{"formula": "Rb4HgAs2", "sg": "R-3m", "xc": "r²SCAN+rVV10 shifted to the HSE06 gap", "refractive index n (λ → ∞)": 2.34, "electronic part of the relative permittivity (εel)": 5.46, "n at 589 nm": 2.96, "zero-frequency electronic birefringence Δn(0)": 0.649, "birefringence (λ = 589 nm)": 1.108, "direct absorption onset at α = 1 μm⁻¹ [eV]": 2.04}
{"formula": "SiS₂", "sg": "#14", "xc": "r²SCAN+rVV10 shifted to the HSE06 gap", "refractive index n (λ → ∞)": 2.17, "electronic part of the relative permittivity (εel)": 4.73, "n at 589 nm": 2.24, "zero-frequency electronic birefringence Δn(0)": 0.128, "birefringence (λ = 589 nm)": 0.147, "νd": 24}
{"formula": "PtCs₂TeSe", "sg": "#44", "xc": "r²SCAN+rVV10 shifted to the HSE06 gap", "refractive index n (λ → ∞)": 2.45, "electronic part of the relative permittivity (εel)": 6.02, "n at 589 nm": 2.72, "zero-frequency electronic birefringence Δn(0)": 0.631, "birefringence (λ = 589 nm)": 0.943, "direct absorption onset at α = 1 μm⁻¹ [eV]": 2.53}
{"formula": "VTlAsI₆", "sg": "#149", "xc": "r²SCAN+U+rVV10 shifted to the HSE06 gap", "refractive index n (λ → ∞)": 2.52, "electronic part of the relative permittivity (εel)": 6.37, "n at 589 nm": 2.85, "zero-frequency electronic birefringence Δn(0)": 0.042, "birefringence (λ = 589 nm)": 0.077, "direct absorption onset at α = 1 μm⁻¹ [eV]": 2.38}
{"formula": "Sr2InPuO6", "sg": "P21/c", "xc": "r²SCAN shifted to the HSE06 gap", "refractive index n (λ → ∞)": 2.01, "electronic part of the relative permittivity (εel)": 4.05, "n at 589 nm": 2.07, "zero-frequency electronic birefringence Δn(0)": 0.023, "birefringence (λ = 589 nm)": 0.028, "νd": 24}
{"formula": "Np₂MnCl₈", "sg": "#12", "xc": "r²SCAN+U+rVV10 shifted to the HSE06 gap", "refractive index n (λ → ∞)": 1.89, "electronic part of the relative permittivity (εel)": 3.56, "n at 589 nm": 1.93, "zero-frequency electronic birefringence Δn(0)": 0.140, "birefringence (λ = 589 nm)": 0.174, "νd": 25}
{"formula": "Cd₂Rb₂CsCl₇", "sg": "#139", "xc": "r²SCAN+rVV10 shifted to the HSE06 gap", "refractive index n (λ → ∞)": 1.72, "electronic part of the relative permittivity (εel)": 2.94, "n at 589 nm": 1.74, "zero-frequency electronic birefringence Δn(0)": 0.003, "birefringence (λ = 589 nm)": 0.003, "νd": 36}
{"formula": "Rb2Na2IrO4", "sg": "P21/c", "xc": "r²SCAN shifted to the HSE06 gap", "refractive index n (λ → ∞)": 1.92, "electronic part of the relative permittivity (εel)": 3.68, "n at 589 nm": 2.02, "zero-frequency electronic birefringence Δn(0)": 0.134, "birefringence (λ = 589 nm)": 0.154, "direct absorption onset at α = 1 μm⁻¹ [eV]": 2.53}
{"formula": "RbUWO6", "sg": "Imma", "xc": "r²SCAN+U shifted to the HSE06 gap", "refractive index n (λ → ∞)": 2.04, "electronic part of the relative permittivity (εel)": 4.15, "n at 589 nm": 2.11, "zero-frequency electronic birefringence Δn(0)": 0.032, "birefringence (λ = 589 nm)": 0.031, "direct absorption onset at α = 1 μm⁻¹ [eV]": 4.05}
{"formula": "C22H28CuN2O10", "sg": "P-1", "xc": "r²SCAN+rVV10 shifted to the HSE06 gap", "refractive index n (λ → ∞)": 1.65, "electronic part of the relative permittivity (εel)": 2.74, "n at 589 nm": 1.68, "zero-frequency electronic birefringence Δn(0)": 0.240, "birefringence (λ = 589 nm)": 0.265, "νd": 36}
{"formula": "C₃₀H₂₄CoN₄O₁₄", "sg": "#2", "xc": "r²SCAN+rVV10 shifted to the HSE06 gap", "refractive index n (λ → ∞)": 1.86, "electronic part of the relative permittivity (εel)": 3.45, "n at 589 nm": 1.94, "zero-frequency electronic birefringence Δn(0)": 0.640, "birefringence (λ = 589 nm)": 0.790, "direct absorption onset at α = 1 μm⁻¹ [eV]": 2.79}
{"formula": "SnAuYS₃", "sg": "#62", "xc": "r²SCAN shifted to the HSE06 gap", "refractive index n (λ → ∞)": 3.03, "electronic part of the relative permittivity (εel)": 9.21, "n at 589 nm": 3.79, "zero-frequency electronic birefringence Δn(0)": 0.107, "birefringence (λ = 589 nm)": 0.672, "direct absorption onset at α = 1 μm⁻¹ [eV]": 1.78}
{"formula": "Cs4RbReO6", "sg": "C2/m", "xc": "r²SCAN shifted to the HSE06 gap", "refractive index n (λ → ∞)": 1.98, "electronic part of the relative permittivity (εel)": 3.90, "n at 589 nm": 2.05, "zero-frequency electronic birefringence Δn(0)": 0.026, "birefringence (λ = 589 nm)": 0.031, "νd": 16}
{"formula": "PaMnH6", "sg": "R-3m", "xc": "r²SCAN shifted to the HSE06 gap", "refractive index n (λ → ∞)": 3.69, "electronic part of the relative permittivity (εel)": 13.7, "n at 589 nm": 4.78, "zero-frequency electronic birefringence Δn(0)": 0.140, "birefringence (λ = 589 nm)": 0.050, "direct absorption onset at α = 1 μm⁻¹ [eV]": 1.80}
{"formula": "Pb₄TlSb₃O₁₃", "sg": "#160", "xc": "r²SCAN shifted to the HSE06 gap", "refractive index n (λ → ∞)": 2.23, "electronic part of the relative permittivity (εel)": 4.95, "n at 589 nm": 2.32, "zero-frequency electronic birefringence Δn(0)": 0.005, "birefringence (λ = 589 nm)": 0.010, "direct absorption onset at α = 1 μm⁻¹ [eV]": 2.94}
{"formula": "C₁₄H₁₀BrN₃O₃S", "sg": "#2", "xc": "r²SCAN+rVV10 shifted to the HSE06 gap", "refractive index n (λ → ∞)": 1.88, "electronic part of the relative permittivity (εel)": 3.55, "n at 589 nm": 1.97, "zero-frequency electronic birefringence Δn(0)": 0.446, "birefringence (λ = 589 nm)": 0.529, "direct absorption onset at α = 1 μm⁻¹ [eV]": 2.73}
{"formula": "RbTcO2F4", "sg": "P-421m", "xc": "r²SCAN+rVV10 shifted to the HSE06 gap", "refractive index n (λ → ∞)": 1.67, "electronic part of the relative permittivity (εel)": 2.80, "n at 589 nm": 1.71, "zero-frequency electronic birefringence Δn(0)": 0.019, "birefringence (λ = 589 nm)": 0.023, "νd": 23}
{"formula": "CsHgNO₃Cl₂", "sg": "#194", "xc": "r²SCAN shifted to the HSE06 gap", "refractive index n (λ → ∞)": 1.70, "electronic part of the relative permittivity (εel)": 2.89, "n at 589 nm": 1.72, "zero-frequency electronic birefringence Δn(0)": 0.049, "birefringence (λ = 589 nm)": 0.053, "νd": 43, "measured": "size of the birefringence 0.145 (at 546 nm)"}
{"formula": "C₄H₄FN₃O", "sg": "#14", "xc": "r²SCAN+rVV10 shifted to the HSE06 gap", "refractive index n (λ → ∞)": 1.77, "electronic part of the relative permittivity (εel)": 3.14, "n at 589 nm": 1.82, "zero-frequency electronic birefringence Δn(0)": 0.474, "birefringence (λ = 589 nm)": 0.518, "νd": 22}
{"formula": "hexagonal elpasolite Cs2NaAlF6", "sg": "R-3m", "xc": "r²SCAN shifted to the HSE06 gap", "refractive index n (λ → ∞)": 1.47, "electronic part of the relative permittivity (εel)": 2.17, "n at 589 nm": 1.48, "zero-frequency electronic birefringence Δn(0)": 0.003, "birefringence (λ = 589 nm)": 0.003, "νd": 100}
{"formula": "Li2Tl3Br5", "sg": "Immm", "xc": "r²SCAN+rVV10 shifted to the HSE06 gap", "refractive index n (λ → ∞)": 2.16, "electronic part of the relative permittivity (εel)": 4.65, "n at 589 nm": 2.26, "zero-frequency electronic birefringence Δn(0)": 0.044, "birefringence (λ = 589 nm)": 0.065, "νd": 15}
{"formula": "ReAgNaCl₆", "sg": "#163", "xc": "r²SCAN+rVV10 shifted to the HSE06 gap", "refractive index n (λ → ∞)": 2.02, "electronic part of the relative permittivity (εel)": 4.07, "n at 589 nm": 2.12, "zero-frequency electronic birefringence Δn(0)": 0.015, "birefringence (λ = 589 nm)": 0.025, "νd": 11}
{"formula": "AcYK₂Te₄", "sg": "#10", "xc": "r²SCAN+rVV10 shifted to the HSE06 gap", "refractive index n (λ → ∞)": 2.41, "electronic part of the relative permittivity (εel)": 5.82, "n at 589 nm": 2.67, "zero-frequency electronic birefringence Δn(0)": 0.145, "birefringence (λ = 589 nm)": 0.247, "direct absorption onset at α = 1 μm⁻¹ [eV]": 2.73}
{"formula": "Mg30CoAlO32", "sg": "P4/mmm", "xc": "r²SCAN+U shifted to the HSE06 gap", "refractive index n (λ → ∞)": 1.72, "electronic part of the relative permittivity (εel)": 2.97, "n at 589 nm": 1.74, "zero-frequency electronic birefringence Δn(0)": 0.001, "birefringence (λ = 589 nm)": 0.001, "direct absorption onset at α = 1 μm⁻¹ [eV]": 5.91}